Relaxed structures from a DFT study of interstitial Mn in GaSb (F-43m)

They can include metastable forms and reference structures, such as a clean host or a free molecule. Learned potentials proposed many of the starting structures, and made any amorphous part.

A periodic cell (Ga27MnSb27, net moment 5 μB), relaxed in HSE06 with forces of up to 0.14 eV/Å left:
55
Lattice="9.157 0 -9.157 0 9.157 -9.157 9.157 9.157 0" pbc="T T T"
Ga 12.214 12.214 -18.297
Ga 15.266 15.272 -18.297
Sb 10.682 10.691 -16.788
Sb 16.799 16.799 -16.784
Sb 13.749 13.726 -16.748
Ga 12.216 9.184 -15.254
Ga 9.173 12.214 -15.256
Sb 16.865 13.72 -13.767
Sb 10.693 7.644 -13.739
Sb 7.64 10.698 -13.728
Sb 13.734 10.751 -13.736
Sb 10.724 13.724 -13.723
Mn 13.724 13.7 -13.744
Sb 13.72 16.876 -13.748
Ga 15.201 15.198 -12.273
Ga 12.211 6.111 -12.207
Ga 9.116 9.108 -12.22
Ga 15.261 9.182 -12.214
Ga 9.176 15.27 -12.207
Ga 12.132 12.11 -12.077
Sb 10.695 4.578 -10.681
Sb 7.57 7.569 -10.742
Sb 13.743 7.64 -10.686
Sb 4.587 10.698 -10.673
Sb 16.793 10.693 -10.68
Sb 7.631 13.756 -10.684
Sb 10.686 16.799 -10.673
Sb 10.586 10.602 -10.612
Sb 13.7 13.72 -10.613
Ga 9.158 0.008 -9.156
Ga 9.127 6.088 -9.19
Ga 6.097 9.114 -9.193
Ga 9.154 12.226 -9.159
Ga 6.112 3.04 -9.142
Ga 3.035 6.115 -9.132
Ga 12.222 9.149 -9.146
Sb 10.639 7.654 -7.676
Sb 7.705 10.606 -7.72
Sb 7.634 4.579 -7.621
Sb 4.575 7.646 -7.62
Sb 13.734 10.687 -7.628
Sb 10.686 13.736 -7.631
Ga 6.236 12.117 -6.178
Ga 6.125 0.028 -6.12
Ga 3.058 3.058 -6.102
Ga 0.026 6.112 -6.123
Ga 6.108 6.112 -6.105
Ga 12.172 6.199 -6.143
Ga 9.171 9.148 -6.093
Sb 4.581 4.59 -4.577
Sb 7.632 7.638 -4.573
Sb 10.69 10.686 -4.583
Ga 3.036 0.03 -3.031
Ga 0.02 3.036 -3.047
Ga 6.107 3.063 -3.05

A periodic cell (Ga27MnSb27, charge +2, net moment 5 μB), relaxed in DD-RSH-CAM with forces of up to 0.18 eV/Å left:
55
Lattice="9.157 0 -9.157 0 9.157 -9.157 9.157 9.157 0" pbc="T T T"
Sb 10.658 10.679 -16.827
Sb 13.724 13.751 -16.829
Sb 16.766 16.799 -16.826
Ga 12.183 9.179 -15.277
Ga 15.22 12.222 -15.28
Ga 18.289 15.28 -15.303
Sb 10.657 7.637 -13.778
Sb 7.612 10.679 -13.784
Sb 13.713 10.692 -13.77
Sb 10.67 13.729 -13.764
Sb 16.766 13.755 -13.787
Sb 13.722 16.792 -13.789
Ga 12.191 6.139 -12.254
Ga 9.157 9.18 -12.253
Ga 18.237 12.208 -12.254
Ga 15.212 15.237 -12.259
Ga 15.218 9.172 -12.242
Ga 12.187 12.198 -12.248
Sb 10.71 4.52 -10.783
Sb 4.493 10.745 -10.792
Sb 7.599 7.633 -10.748
Sb 13.717 7.633 -10.718
Sb 10.662 10.692 -10.722
Sb 16.764 10.674 -10.717
Sb 13.703 13.729 -10.732
Sb 7.606 13.753 -10.708
Sb 10.649 16.792 -10.709
Ga 9.233 6.02 -9.293
Ga 5.996 9.265 -9.278
Ga 12.189 3.057 -9.151
Ga 15.244 6.121 -9.189
Ga 12.19 9.173 -9.218
Ga 9.154 12.222 -9.212
Ga 15.214 12.197 -9.225
Ga 12.18 15.24 -9.219
Sb 7.609 4.554 -7.676
Sb 4.536 7.636 -7.677
Mn 7.607 7.575 -7.705
Sb 10.679 7.632 -7.664
Sb 7.609 10.71 -7.667
Sb 13.719 10.675 -7.675
Sb 10.649 13.756 -7.669
Ga 12.187 12.212 -6.199
Ga 9.162 3.045 -6.121
Ga 6 6.03 -6.054
Ga 12.195 6.079 -6.12
Ga 15.246 9.158 -6.15
Ga 9.215 9.251 -6.057
Sb 4.511 4.524 -4.577
Sb 7.616 7.633 -4.596
Sb 10.725 10.744 -4.557
Ga 6.135 3.058 -3.093
Ga 9.159 6.081 -3.08
Ga 12.186 9.099 -3.092
Ga 9.13 9.159 -0.03

A periodic cell (Ga27MnSb27, charge +1, net moment 4 μB), relaxed in DD-RSH-CAM:
55
Lattice="9.157 0 -9.157 0 9.157 -9.157 9.157 9.157 0" pbc="T T T"
Ga 12.196 12.196 -18.303
Sb 10.672 10.675 -16.798
Sb 13.734 13.734 -16.77
Sb 16.794 16.794 -16.787
Ga 12.199 9.166 -15.273
Ga 9.168 12.198 -15.275
Sb 10.697 7.63 -13.745
Sb 7.636 10.705 -13.731
Sb 13.734 10.705 -13.735
Sb 10.704 13.732 -13.737
Mn 13.746 13.722 -13.732
Sb 16.875 13.748 -13.746
Sb 13.72 16.86 -13.746
Ga 6.113 6.111 -12.203
Ga 9.138 9.127 -12.25
Ga 9.169 15.267 -12.196
Ga 12.134 12.127 -12.078
Sb 10.698 4.575 -10.686
Sb 7.623 7.624 -10.69
Sb 13.742 7.622 -10.686
Sb 4.583 10.704 -10.679
Sb 16.786 10.687 -10.686
Sb 7.632 13.743 -10.685
Sb 10.681 16.796 -10.676
Sb 10.619 10.611 -10.633
Sb 13.717 13.745 -10.605
Ga 9.133 6.06 -9.183
Ga 6.064 9.129 -9.175
Ga 12.249 9.152 -9.155
Ga 9.154 12.224 -9.159
Ga 6.118 3.032 -9.143
Ga 6.12 15.267 -9.147
Ga 12.174 15.268 -9.132
Sb 10.613 7.68 -7.704
Sb 7.68 10.613 -7.694
Sb 7.628 4.576 -7.617
Sb 4.569 7.629 -7.619
Sb 13.738 10.687 -7.623
Sb 10.683 13.727 -7.631
Ga 12.134 6.225 -6.183
Ga 6.242 12.133 -6.176
Ga 6.129 0.022 -6.121
Ga 3.056 3.055 -6.103
Ga 0.027 6.111 -6.139
Ga 6.102 6.104 -6.101
Ga 9.16 9.152 -6.069
Sb 4.578 4.582 -4.58
Sb 7.63 7.623 -4.574
Sb 10.692 10.687 -4.579
Ga 6.105 3.064 -3.052
Ga 3.057 6.103 -3.056
Ga 3.032 0.023 -3.028
Ga 0.019 3.028 -3.039
Ga 6.114 9.156 -3.045
Ga 9.145 9.152 -0.008

A periodic cell (Ga27MnSb27, charge -1, net moment 4 μB), relaxed in DD-RSH-CAM with forces of up to 0.19 eV/Å left:
55
Lattice="9.157 0 -9.157 0 9.157 -9.157 9.157 9.157 0" pbc="T T T"
Ga 9.167 9.195 -18.263
Sb 10.682 10.748 -16.748
Sb 13.718 13.784 -16.746
Sb 16.782 16.843 -16.748
Ga 9.164 6.146 -15.249
Ga 6.123 9.197 -15.192
Ga 12.201 9.206 -15.228
Ga 9.138 12.236 -15.21
Ga 15.262 12.253 -15.229
Ga 12.226 15.333 -15.201
Sb 10.681 7.682 -13.704
Sb 7.648 10.718 -13.662
Sb 13.729 10.736 -13.699
Sb 10.683 13.784 -13.708
Sb 16.81 13.789 -13.716
Sb 13.75 16.836 -13.676
Ga 6.108 6.176 -12.166
Ga 12.225 6.157 -12.196
Ga 9.15 9.175 -12.158
Ga 15.257 9.204 -12.175
Ga 6.115 12.254 -12.159
Ga 12.201 12.256 -12.164
Ga 3.079 9.198 -12.147
Sb 10.755 4.568 -10.726
Ga 7.719 4.592 -10.553
Sb 7.656 7.685 -10.615
Sb 13.732 7.685 -10.641
Sb 4.611 10.719 -10.624
Sb 10.68 10.723 -10.645
Sb 16.799 10.719 -10.633
Sb 7.636 13.792 -10.635
Sb 13.717 13.79 -10.613
Sb 10.681 16.842 -10.644
Ga 12.218 3.081 -9.137
Ga 3.02 6.144 -9.106
Ga 15.252 6.152 -9.111
Ga 6.112 9.175 -9.122
Ga 12.203 9.198 -9.111
Ga 9.158 12.246 -9.11
Mn 9.277 6.115 -8.999
Ga 15.168 12.165 -9.028
Sb 4.568 7.681 -7.59
Sb 7.626 10.719 -7.589
Sb 10.677 13.79 -7.592
Sb 7.554 4.568 -7.519
Sb 10.744 7.732 -7.531
Sb 13.674 10.673 -7.525
Ga 3.059 3.128 -6.056
Ga 6.081 6.156 -6.051
Ga 9.165 9.196 -6.07
Sb 10.75 10.673 -4.598
Sb 4.599 4.64 -4.52
Sb 7.633 7.685 -4.541
Ga 9.244 12.167 -3.109
Ga 9.16 6.152 -3.018

A periodic cell (Ga27MnSb27, charge +5), relaxed in DD-RSH-CAM with forces of up to 0.13 eV/Å left:
55
Lattice="9.157 0 -9.157 0 9.157 -9.157 9.157 9.157 0" pbc="T T T"
Sb 10.749 10.685 -16.775
Sb 13.741 13.706 -16.786
Sb 16.779 16.73 -16.787
Ga 15.257 12.213 -15.263
Ga 9.168 6.109 -15.239
Ga 12.206 9.149 -15.229
Sb 10.657 13.692 -13.753
Sb 13.81 16.803 -13.821
Sb 10.683 7.6 -13.725
Sb 7.654 10.683 -13.69
Sb 13.741 10.664 -13.74
Sb 16.781 13.708 -13.748
Ga 6.171 6.111 -12.193
Ga 15.23 9.141 -12.212
Ga 9.184 9.151 -12.213
Ga 12.213 12.171 -12.206
Mn 12.22 15.336 -12.195
Sb 16.778 10.676 -10.759
Sb 10.689 4.558 -10.694
Sb 7.64 7.637 -10.668
Sb 13.724 7.595 -10.689
Sb 4.604 10.663 -10.673
Sb 10.674 10.661 -10.674
Sb 7.62 13.704 -10.659
Sb 10.635 16.756 -10.65
Sb 13.76 13.688 -10.648
Ga 9.187 6.114 -9.194
Ga 15.239 6.107 -9.172
Ga 12.211 9.145 -9.189
Ga 6.131 9.183 -9.153
Ga 9.161 12.209 -9.162
Ga 6.198 2.996 -9.066
Ga 9.038 0.132 -9.026
Ga 3.073 6.12 -9.036
Sb 13.687 10.673 -7.653
Sb 7.639 4.63 -7.631
Sb 10.665 7.63 -7.646
Sb 4.607 7.655 -7.606
Sb 7.627 10.683 -7.625
Sb 10.656 13.708 -7.622
Ga 6.185 0.114 -6.174
Ga 9.092 3.013 -6.18
Ga 12.197 6.116 -6.171
Ga 3.064 3.07 -6.094
Ga 6.088 6.108 -6.086
Ga 9.153 9.175 -6.131
Sb 4.571 4.562 -4.572
Sb 7.614 7.643 -4.604
Sb 10.676 10.657 -4.611
Ga 0.035 3.068 -3.07
Ga 6.095 3.073 -3.06
Ga 3.053 6.102 -3.058
Ga 9.055 6.116 -3.068
Ga 3.034 0.039 -3.025
Ga 3.067 3.072 -0.035

A periodic cell (Ga27MnSb27, charge +5, net moment 4 μB), relaxed in DD-RSH-CAM with forces of up to 0.13 eV/Å left:
55
Lattice="9.157 0 -9.157 0 9.157 -9.157 9.157 9.157 0" pbc="T T T"
Sb 10.736 10.677 -16.781
Sb 13.745 13.708 -16.793
Sb 16.781 16.738 -16.786
Ga 15.261 12.217 -15.264
Ga 9.167 6.112 -15.245
Ga 12.213 9.15 -15.24
Sb 10.614 13.651 -13.796
Sb 16.789 13.706 -13.751
Sb 13.813 16.843 -13.817
Sb 10.687 7.603 -13.732
Sb 7.647 10.678 -13.693
Sb 13.743 10.664 -13.742
Ga 6.158 6.113 -12.205
Ga 15.24 9.146 -12.213
Ga 9.18 9.151 -12.21
Ga 12.21 12.176 -12.203
Mn 12.215 15.305 -12.195
Sb 10.69 4.558 -10.696
Sb 7.639 7.633 -10.676
Sb 13.726 7.599 -10.691
Sb 4.597 10.67 -10.676
Sb 10.672 10.662 -10.671
Sb 16.78 10.671 -10.735
Sb 7.621 13.708 -10.668
Sb 13.802 13.648 -10.609
Sb 10.591 16.848 -10.592
Ga 9.184 6.122 -9.188
Ga 15.246 6.112 -9.167
Ga 12.209 9.147 -9.179
Ga 6.117 9.176 -9.152
Ga 9.156 12.219 -9.155
Ga 9.059 0.117 -9.051
Ga 6.205 2.981 -9.065
Ga 3.05 6.121 -9.09
Sb 7.637 4.629 -7.635
Sb 4.594 7.636 -7.621
Sb 10.673 7.628 -7.64
Sb 7.63 10.673 -7.629
Sb 13.693 10.67 -7.646
Sb 10.668 13.707 -7.623
Ga 6.195 0.111 -6.186
Ga 9.076 2.989 -6.199
Ga 12.21 6.116 -6.154
Ga 3.054 3.071 -6.092
Ga 6.088 6.12 -6.088
Ga 9.15 9.171 -6.116
Sb 4.576 4.56 -4.579
Sb 7.623 7.63 -4.59
Sb 10.673 10.665 -4.6
Ga 0.019 3.07 -3.063
Ga 6.095 3.075 -3.054
Ga 3.055 6.104 -3.061
Ga 3.044 0.053 -3.04
Ga 9.101 6.12 -3.043
Ga 3.064 3.075 -0.023

A periodic cell (Ga27MnSb27, charge -2, net moment 3 μB), relaxed in DD-RSH-CAM with forces of up to 0.21 eV/Å left:
55
Lattice="9.157 0 -9.157 0 9.157 -9.157 9.157 9.157 0" pbc="T T T"
Ga 9.154 9.176 -18.27
Sb 10.678 10.717 -16.744
Sb 13.707 13.774 -16.748
Sb 16.771 16.841 -16.744
Ga 9.159 6.136 -15.257
Ga 6.104 9.195 -15.189
Ga 12.21 9.187 -15.215
Ga 15.266 12.261 -15.223
Ga 12.231 15.323 -15.197
Sb 10.679 7.666 -13.707
Sb 7.648 10.732 -13.683
Sb 13.734 10.736 -13.689
Sb 10.679 13.774 -13.718
Sb 16.82 13.787 -13.708
Sb 13.755 16.829 -13.668
Ga 12.205 6.123 -12.182
Ga 3.084 9.196 -12.157
Ga 9.155 9.183 -12.19
Ga 15.258 9.174 -12.17
Ga 6.11 12.242 -12.168
Ga 12.203 12.264 -12.156
Ga 6.129 6.177 -12.143
Sb 10.708 4.59 -10.673
Sb 10.688 10.711 -10.65
Sb 10.679 16.841 -10.653
Sb 7.656 7.732 -10.614
Sb 13.715 7.675 -10.641
Sb 4.594 10.742 -10.627
Sb 16.792 10.707 -10.643
Sb 7.64 13.781 -10.636
Sb 13.722 13.789 -10.607
Ga 7.79 4.673 -10.517
Ga 12.186 3.066 -9.137
Ga 3.014 6.137 -9.114
Ga 15.245 6.141 -9.111
Ga 6.076 9.187 -9.119
Ga 12.218 9.207 -9.098
Ga 9.154 12.223 -9.114
Ga 6.052 3.024 -9.047
Mn 9.263 6.196 -9.019
Sb 7.608 4.591 -7.564
Sb 4.559 7.67 -7.592
Sb 7.62 10.711 -7.581
Sb 10.676 13.772 -7.596
Sb 10.761 7.749 -7.508
Sb 13.702 10.697 -7.541
Ga 3.069 3.115 -6.051
Ga 9.136 3.067 -6.08
Ga 6.087 6.122 -6.076
Ga 9.171 9.207 -6.053
Sb 7.628 7.67 -4.561
Sb 10.742 10.692 -4.573
Sb 4.596 4.649 -4.522
Ga 0.073 3.014 -3.075
Ga 9.159 6.144 -3.028

A periodic cell (Ga27MnSb27, charge +5, net moment 4 μB), relaxed in DD-RSH-CAM with forces of up to 0.12 eV/Å left:
55
Lattice="9.157 0 -9.157 0 9.157 -9.157 9.157 9.157 0" pbc="T T T"
Sb 10.672 10.653 -16.802
Sb 13.734 13.721 -16.816
Sb 16.789 16.78 -16.792
Ga 9.164 6.138 -15.285
Ga 12.186 9.158 -15.282
Sb 10.689 7.608 -13.736
Sb 13.734 10.648 -13.737
Sb 7.627 10.683 -13.735
Sb 10.659 13.724 -13.739
Mn 13.723 13.683 -13.739
Sb 16.81 13.726 -13.733
Sb 13.737 16.816 -13.735
Ga 9.162 3.04 -12.188
Ga 12.215 6.117 -12.213
Ga 9.152 9.165 -12.248
Ga 6.173 6.205 -12.141
Ga 12.118 12.143 -12.111
Sb 10.693 4.562 -10.696
Sb 13.736 7.608 -10.693
Sb 4.582 10.683 -10.692
Sb 16.794 10.659 -10.676
Sb 7.63 13.724 -10.69
Sb 13.737 13.725 -10.657
Sb 10.682 16.782 -10.679
Sb 7.688 7.666 -10.622
Sb 10.63 10.606 -10.631
Ga 6.13 3.04 -9.15
Ga 9.16 6.062 -9.157
Ga 6.062 9.166 -9.159
Ga 12.255 9.167 -9.151
Ga 9.16 12.251 -9.155
Ga 3.03 6.136 -9.147
Sb 10.625 7.666 -7.693
Sb 7.681 10.609 -7.686
Sb 7.622 4.563 -7.621
Sb 4.577 7.608 -7.621
Sb 13.733 10.685 -7.624
Sb 10.685 13.724 -7.625
Ga 12.144 6.208 -6.175
Ga 6.202 12.145 -6.195
Ga 6.129 0.032 -6.128
Ga 9.155 3.038 -6.129
Ga 3.054 3.079 -6.102
Ga 6.105 6.117 -6.098
Ga 9.165 9.168 -6.066
Sb 4.579 4.566 -4.579
Sb 7.625 7.611 -4.579
Sb 10.688 10.684 -4.581
Ga 6.107 3.079 -3.054
Ga 3.03 0.032 -3.031
Ga 9.153 6.139 -3.029
Ga 6.128 9.159 -3.031
Ga 3.029 3.036 -0.007
Ga 6.129 6.135 -0.009
Ga 9.153 9.154 -0.004

A periodic cell (Ga27MnSb27, charge -1, atomic moments summing to 3.7 μB), relaxed in r2SCAN+rVV10 with forces of up to 0.17 eV/Å left:
55
Lattice="9.157 0 -9.157 0 9.157 -9.157 9.157 9.157 0" pbc="T T T"
Ga 12.218 12.239 -18.29
Sb 10.672 10.736 -16.758
Sb 16.778 16.839 -16.751
Sb 13.719 13.782 -16.74
Ga 9.158 6.129 -15.265
Ga 6.106 9.194 -15.195
Ga 12.197 9.205 -15.231
Ga 15.268 12.244 -15.24
Ga 12.227 15.34 -15.2
Sb 10.676 7.661 -13.718
Sb 7.642 10.714 -13.671
Sb 13.729 10.73 -13.7
Sb 10.686 13.781 -13.711
Sb 16.803 13.786 -13.736
Sb 13.768 16.819 -13.657
Ga 12.224 6.149 -12.191
Ga 3.073 9.194 -12.165
Ga 9.156 9.175 -12.172
Ga 15.258 9.188 -12.173
Ga 6.112 12.244 -12.159
Ga 12.19 12.245 -12.163
Ga 6.148 6.178 -12.124
Sb 10.742 4.62 -10.669
Sb 10.675 16.838 -10.65
Sb 13.723 7.681 -10.639
Sb 4.599 10.713 -10.629
Sb 10.685 10.7 -10.644
Sb 16.785 10.716 -10.647
Sb 7.635 13.783 -10.637
Sb 13.692 13.786 -10.626
Ga 7.754 4.74 -10.519
Sb 7.723 7.703 -10.55
Ga 9.149 0.036 -9.122
Ga 6.066 3.063 -9.061
Ga 3.003 6.128 -9.115
Ga 15.248 6.145 -9.114
Ga 6.098 9.174 -9.117
Ga 12.209 9.194 -9.084
Ga 9.149 12.222 -9.122
Mn 9.269 6.116 -9.01
Sb 4.551 7.661 -7.598
Sb 10.714 7.692 -7.562
Sb 7.628 10.695 -7.588
Sb 13.712 10.702 -7.556
Sb 10.673 13.757 -7.598
Sb 7.605 4.621 -7.532
Ga 3.061 3.094 -6.054
Ga 9.138 3.082 -6.055
Ga 6.08 6.149 -6.052
Ga 9.189 9.189 -6.066
Sb 7.632 7.68 -4.552
Sb 10.716 10.701 -4.562
Sb 4.589 4.624 -4.527
Ga 0.057 3.064 -3.053
Ga 9.157 6.145 -3.025

A periodic cell (Ga27MnSb27, charge +2, net moment 5 μB), relaxed in HSE06 with forces of up to 0.19 eV/Å left:
55
Lattice="9.157 0 -9.157 0 9.157 -9.157 9.157 9.157 0" pbc="T T T"
Sb 10.634 10.677 -16.822
Sb 13.693 13.741 -16.833
Sb 16.753 16.797 -16.811
Ga 12.139 9.143 -15.312
Ga 18.283 15.281 -15.306
Sb 10.647 7.624 -13.756
Sb 7.585 10.704 -13.755
Sb 13.69 10.655 -13.757
Mn 13.646 13.645 -13.761
Sb 10.623 13.739 -13.764
Sb 16.771 13.738 -13.752
Sb 13.699 16.825 -13.757
Ga 9.109 9.153 -12.277
Ga 12.179 6.106 -12.237
Ga 6.127 6.178 -12.179
Ga 15.249 9.146 -12.201
Ga 18.288 12.186 -12.206
Ga 12.085 12.136 -12.143
Sb 10.654 4.588 -10.715
Sb 13.693 7.628 -10.708
Sb 7.633 7.674 -10.658
Sb 10.589 10.632 -10.661
Sb 4.544 10.703 -10.714
Sb 16.759 10.678 -10.696
Sb 7.59 13.74 -10.711
Sb 13.7 13.735 -10.687
Sb 10.645 16.798 -10.703
Ga 12.145 3.031 -9.189
Ga 9.117 6.059 -9.181
Ga 15.249 6.13 -9.188
Ga 18.275 9.146 -9.18
Ga 6.019 9.157 -9.181
Ga 12.21 9.161 -9.175
Ga 9.111 12.243 -9.173
Ga 15.248 12.184 -9.169
Ga 12.148 15.28 -9.173
Sb 10.591 7.68 -7.703
Sb 7.622 10.639 -7.691
Sb 7.581 4.587 -7.646
Sb 4.538 7.624 -7.648
Sb 13.693 10.699 -7.645
Sb 10.648 13.736 -7.649
Ga 9.109 3.03 -6.155
Ga 12.115 6.199 -6.194
Ga 6.142 12.152 -6.195
Ga 6.061 6.105 -6.12
Ga 9.118 9.163 -6.082
Ga 15.247 9.176 -6.147
Ga 12.178 12.225 -6.122
Sb 4.54 4.589 -4.6
Sb 7.584 7.629 -4.602
Sb 10.655 10.701 -4.605
Ga 6.063 3.07 -3.079
Ga 9.113 6.131 -3.052
Ga 12.152 9.175 -3.053

A periodic cell (Ga27MnSb27, net moment 3 μB), relaxed in DD-RSH-CAM:
55
Lattice="9.157 0 -9.157 0 9.157 -9.157 9.157 9.157 0" pbc="T T T"
Sb 10.685 10.707 -16.784
Sb 13.785 13.75 -16.832
Sb 16.803 16.8 -16.799
Ga 12.211 9.187 -15.26
Ga 9.155 12.207 -15.254
Sb 10.695 7.631 -13.753
Sb 16.838 13.741 -13.764
Sb 7.634 10.69 -13.739
Sb 13.735 10.756 -13.738
Mn 13.724 13.721 -13.749
Sb 10.628 13.75 -13.697
Sb 13.744 16.927 -13.727
Ga 9.128 9.112 -12.246
Ga 15.263 9.19 -12.21
Ga 6.107 12.206 -12.206
Ga 9.138 15.263 -12.17
Ga 15.244 15.294 -12.229
Ga 12.075 12.134 -12.088
Sb 10.697 4.573 -10.693
Sb 7.623 7.6 -10.689
Sb 13.758 7.632 -10.694
Sb 4.572 10.691 -10.679
Sb 16.79 10.704 -10.682
Sb 7.639 13.722 -10.676
Sb 10.669 16.801 -10.672
Sb 10.616 10.58 -10.621
Sb 13.697 13.742 -10.641
Ga 9.161 0.022 -9.153
Ga 9.156 6.068 -9.159
Ga 6.068 9.115 -9.185
Ga 3.062 12.211 -9.152
Ga 9.161 12.197 -9.155
Ga 15.254 12.208 -9.159
Ga 6.147 15.264 -9.175
Ga 12.245 9.116 -9.133
Ga 12.174 15.264 -9.142
Sb 7.697 10.579 -7.698
Sb 7.618 4.573 -7.621
Sb 4.56 7.632 -7.62
Sb 10.684 7.608 -7.633
Sb 13.736 10.695 -7.638
Sb 10.681 13.725 -7.634
Ga 6.238 12.132 -6.231
Ga 6.13 0.03 -6.138
Ga 3.056 3.054 -6.104
Ga 6.101 6.11 -6.1
Ga 12.22 6.155 -6.092
Ga 9.184 9.114 -6.071
Ga 9.173 15.261 -6.137
Sb 4.582 4.58 -4.576
Sb 7.619 7.632 -4.559
Sb 10.68 10.694 -4.581
Ga 3.059 6.11 -3.055
Ga 9.163 12.204 -3.059
Ga 3.018 0.031 -3.028

A periodic cell (Ga27MnSb27, net moment 5 μB), relaxed in DD-RSH-CAM with forces of up to 0.12 eV/Å left:
55
Lattice="9.157 0 -9.157 0 9.157 -9.157 9.157 9.157 0" pbc="T T T"
Ga 12.211 12.213 -18.302
Ga 15.273 15.271 -18.307
Sb 10.673 10.692 -16.797
Sb 13.749 13.728 -16.758
Sb 16.799 16.802 -16.793
Ga 12.209 9.183 -15.262
Ga 9.168 12.214 -15.261
Sb 16.863 13.75 -13.767
Sb 10.692 7.643 -13.749
Sb 7.64 10.694 -13.729
Sb 13.727 10.747 -13.741
Sb 10.717 13.727 -13.724
Mn 13.743 13.685 -13.732
Sb 13.721 16.844 -13.744
Ga 9.133 9.118 -12.231
Ga 15.254 9.184 -12.219
Ga 15.264 15.244 -12.204
Ga 9.166 15.27 -12.202
Ga 12.116 12.086 -12.061
Sb 10.698 4.578 -10.687
Sb 7.615 7.605 -10.7
Sb 13.743 7.637 -10.688
Sb 4.586 10.694 -10.672
Sb 16.779 10.715 -10.694
Sb 7.632 13.747 -10.686
Sb 10.674 16.804 -10.672
Sb 10.578 10.588 -10.583
Sb 13.697 13.752 -10.613
Ga 9.142 6.072 -9.175
Ga 6.087 9.121 -9.178
Ga 18.299 9.181 -9.17
Ga 9.156 12.225 -9.156
Ga 6.095 3.054 -9.149
Ga 3.016 6.112 -9.13
Ga 12.235 9.141 -9.145
Sb 10.632 7.672 -7.682
Sb 7.736 10.59 -7.729
Sb 7.628 4.58 -7.619
Sb 4.565 7.645 -7.622
Sb 13.739 10.681 -7.627
Sb 10.684 13.732 -7.629
Ga 12.146 6.186 -6.176
Ga 6.254 12.089 -6.198
Ga 6.12 0.017 -6.116
Ga 3.056 3.048 -6.105
Ga 6.101 6.115 -6.103
Ga 9.173 9.141 -6.079
Ga 9.183 15.267 -6.138
Sb 4.579 4.581 -4.58
Sb 7.628 7.637 -4.572
Sb 10.692 10.681 -4.578
Ga 0.014 3.05 -3.063
Ga 6.106 3.055 -3.05
Ga 3.055 6.113 -3.057
Ga 3.039 0.02 -3.034
